revPBE+D3(BJ) run on α-MgCl2 in R-3m, sheet, 1 layer (remark: doubtful: it includes the strain energy of another functional's geometry) finished: energy of formation = -1.96 eV/atom
rSCAN run on Sr2TiSnO6 in P4/mmm (remark: doubtful: it includes the strain energy of another functional's geometry) finished: energy of formation = -2.99 eV/atom
DFT-LDA run on NiCrO4 in C2/m finished: energy of formation = -1.56 eV/atom
r²SCAN+D3(BJ) run on monoclinic Sn3SSe5 in #8 finished: energy of formation = -0.46 eV/atom
rev-vdW-DF2 run on rhombohedral BiSbSeS2 in #160 finished: energy of formation = -0.40 eV/atom
revPBE run on InGaN2 in Cm (remark: doubtful: it includes the strain energy of another functional's geometry) finished: energy of formation = 0.04 eV/atom
DFT-LDA run on BiTeI in P3m1 finished: energy of formation = -0.52 eV/atom; vs observed: formation enthalpy = -82.58 kJ/mol (298 K, EMF data of Aliev and Babanly 2008)
SevenNet-0 (machine-learned potential) run on monoclinic SbNbS4 in #10, free-standing 2D crystal, 1 layer (remark: doubtful: it includes the strain energy of another functional's geometry) finished: energy of formation = -0.57 eV/atom
WC run on monoclinic Y2SiGeO7 in #8 (remark: doubtful: it includes the strain energy of another functional's geometry) finished: energy of formation = -2.96 eV/atom
SCAN run on IrSe2 in Pa-3 (remark: doubtful: it includes the strain energy of another functional's geometry) finished: energy of formation = -0.24 eV/atom
DFT (PBEsol) run on orthorhombic Co3Pt2Ni3 in #47 finished: energy of formation = -0.06 eV/atom
PET-OMat-S+D3(BJ) (machine-learned potential) run on GeHf4SnN8 in Pm finished: energy of formation = -1.07 eV/atom
DFT (PBEsol) run on CoWP in Pnma finished: energy of formation = -0.56 eV/atom
DFT (r2SCAN) run on Ge2PBr in Pmn21, sheet, 1 layer (remark: doubtful: it includes the strain energy of another functional's geometry) finished: energy of formation = -0.20 eV/atom
DFT (r2SCAN) run on rhombohedral Al2PAs in #160 (remark: doubtful: it includes the strain energy of another functional's geometry) finished: energy of formation = -0.68 eV/atom
DFT (r2SCAN) run on BaSrScTaO6 in F-43m finished: energy of formation = -3.51 eV/atom
DFT (PBEsol) run on orthorhombic GeSe2 in #43 finished: energy of formation = -0.22 eV/atom; vs observed: GeSe2 (phase not stated): formation enthalpy = -93.2 kJ/mol (298.15 K)
MACE-MPA-0 (machine-learned potential) run on cubic Sn3N4 in #220 finished: energy of formation = 0.27 eV/atom
optB88-vdW run on monoclinic In5Al3P2Sb6 in #6 (remark: doubtful: it includes the strain energy of another functional's geometry) finished: energy of formation = -0.16 eV/atom
PET-OMat-S (machine-learned potential) run on tetragonal Mg3H2Cl4 in #139 finished: energy of formation = -1.29 eV/atom
PET-OMat-S+D3(BJ) (machine-learned potential) run on 3R-MoS2, free-standing 2D crystal, 1 layer finished: energy of formation = -0.92 eV/atom
DFT (PBEsol) run on tetragonal BaFe2As2 in I4/mmm finished: energy of formation = -0.61 eV/atom
PET-MAD-S 1.6 (machine-learned potential) run on Zn2SnSiN4 in Pc finished: energy of formation = -0.51 eV/atom
DFT (PBEsol) run on tetragonal BaSrInTaO6 in #139 (remark: doubtful: it includes the strain energy of another functional's geometry) finished: energy of formation = -2.66 eV/atom
DFT (PBEsol) run on InGa3P2As2 in Cm finished: energy of formation = -0.31 eV/atom
SevenNet-0+D3(BJ) (machine-learned potential) run on orthorhombic Cu2WP2Cl2 in #42, free-standing 2D crystal, 1 layer finished: energy of formation = 0.05 eV/atom
MACE-MPA-0 (machine-learned potential) run on MgGeTi2O6 in R3 finished: energy of formation = -2.68 eV/atom
DFT-LDA run on monoclinic B2Nb2S7O in #8 (remark: doubtful: it includes the strain energy of another functional's geometry) finished: energy of formation = -0.93 eV/atom
PBEsol+D3 run on CdZnGeS4 in Imma finished: energy of formation = -0.64 eV/atom
SevenNet-0 (machine-learned potential) run on YHfNi4 in F-43m finished: energy of formation = -0.42 eV/atom
DFT (PBEsol) run on orthorhombic HfZr3N4 in #65 (remark: doubtful: it includes the strain energy of another functional's geometry) finished: energy of formation = -1.97 eV/atom
MACE-MPA-0 (machine-learned potential) run on trigonal Fe3Co3NiPd2 in #157 finished: energy of formation = 0.07 eV/atom